We ran DFT (r2SCAN) on Y5Al3C4 in P4/mbm and found that its 4d orbital population per Y atom (occupied states) is 1.9, its 3p orbital population per Al atom (occupied states) is 2.0, its 2p orbital population per C atom (occupied states) is 3.5 and its carbon 2p band centre (filled states only, Fermi level at zero) is -2.57 eV.

We ran DFT (r2SCAN) on AlRhO3 in P63/mmc and found that its energy spacing of the two uppermost valence bands is 0.00 eV.

When SeS in C2 is calculated with GW (G0W0@r2SCAN), the computed band gap Eg is 2.51 eV.

We ran DFT (r2SCAN) on B2 RuGa in Pm-3m and found that its unscreened plasma energy of the conduction electrons is 7.60 eV, its energy of the lowest plasmon mode is 1.95 eV, its width Δ(ħω) of the transparency band above the plasmon is 0.00 eV, its solar absorptance αs (opaque) is 35 %, its luminous transmittance T_lum for a 10 nm thin film is 49 % and its average imaginary part of the interband relative permittivity (800–2500 nm) is 6.9.

We ran r2SCAN+rVV10 on ordered SrTe0.5Se0.5 in R-3m and found that its energy spacing of the two uppermost valence bands is 0.00 eV.

When Sr3Lu2O5Br2 in I4/mmm is calculated with r2SCAN with spin–orbit coupling, the valence-band spin splitting Δv is 0.00 meV, the spin-splitting parameter α of the valence band is 0.00 eV Å, the spin-splitting energy ΔE (CB) is 0.00 meV and the linear spin-splitting coefficient of the conduction band is 0.00 eV Å.

When Ba2InSbAs in P2_1/m is calculated with r2SCAN+rVV10, the Fermi-level density of states g(EF) in the presence of SOC is 0.52 per eV per atom.

When A-site-ordered perovskite LaCu3Fe4O12 is calculated with r2SCAN+U, the compression modulus is 206 GPa. In the lab, LaCu3Fe4O12 (Im-3) shows a bulk modulus of 133 GPa (volume against hydrostatic pressure).

We ran hybrid DFT (HSE06) on C11H8ClN3O in P-1 and found that its computed minimum direct energy gap is 3.24 eV and its computed Eg^SOC is 3.17 eV.

When Rh4Zn2GaGe in P4/mmm is calculated with DFT (r2SCAN), the 4p orbital population per Ga atom (occupied states) is 2.4, the gallium 4p band centre (filled states only, Fermi level at zero) is -4.37 eV, the 4s orbital population per Ge atom (occupied states) is 1.4, the germanium 4s band centre (filled states only, Fermi level at zero) is -10.18 eV, the 4p orbital population per Ge atom (occupied states) is 2.9 and the germanium 4p band centre (filled states only, Fermi level at zero) is -4.96 eV.

We ran hybrid DFT (HSE06) on CdIn2Se4 in I-42m and found that its computed minimum direct energy gap is 1.66 eV, its computed Eg^SOC is 1.52 eV and its computed SOC-corrected minimum direct gap is 1.52 eV. When CdIn2Se4 (α, P-42m) is measured, the band gap is 1.55 eV (indirect, photoconductivity). When CdIn2Se4 (β) is measured, the smallest direct gap is 1.49 eV (300 K, unpolarized, absorption).

When Ag5ZnGa in P4/mmm is calculated with DFT (r2SCAN), the 4p orbital population per Ga atom (occupied states) is 2.6 and the gallium 4p band centre (filled states only, Fermi level at zero) is -3.18 eV.

When Al2(Se2O5)(SeO3)2 in Pc is calculated with DFT (r2SCAN), the distance to the convex hull is 0.0 meV/atom, the cohesive energy of the solid is 4.38 eV atom⁻¹ and the D_calc is 4.00 g/cm3.

We ran DFT (r2SCAN) on Ca3ZnAl3Ge2 in P-62m and found that its magnitude of the Al quadrupole coupling constant is 1.52 MHz, its maximum aluminum nuclear quadrupole resonance (NQR) frequency is 0.428 MHz, its principal EFG component Vzz at the Ge site is -13.3 ×10²¹ V/m², its EFG asymmetry parameter η at the Ge site is 0.00, its magnitude of the Ge quadrupole coupling constant is 63.0 MHz and its maximum germanium nuclear quadrupole resonance (NQR) frequency is 10.5 MHz.

We ran DFT (r2SCAN) on YScCu3 in Cmcm and found that its shear modulus G is 21.4 GPa, its elastic modulus (E) is 59.3 GPa, its transverse contraction ratio is 0.39, its D_calc is 5.99 g/cm3, its bulk modulus (K) is 85.2 GPa and its universal anisotropy index A^U is 0.41.

We ran r2SCAN+rVV10 shifted to the HSE06 gap on CsRbGeSeS2 in C2/m and found that its refractive index n along [010] at λ = 589 nm is 1.95, its principal refractive index at 589 nm (axis inclined 16° to c) is 2.08 and its n(589 nm) at 21° from the a axis is 2.12.